Simulation summary

ωB97X run on NaBeAs (P-6m2, no. 187) finished: mean atomic volume = 19.5 Å³ per atom [experiment: NaBeAs (P63/mmc): volume = 18.85 Å³/atom (diffraction)]
HSE06 run on CuSi (Immm, no. 71) finished: mean atomic volume = 14.1 Å³ per atom
rev-vdW-DF2 run on MgZrPdGa (F-43m, no. 216) finished: mean atomic volume = 17.6 Å³ per atom
optB88-vdW run on MgScV2N (P4/mmm, no. 123) finished: mean atomic volume = 14.3 Å³ per atom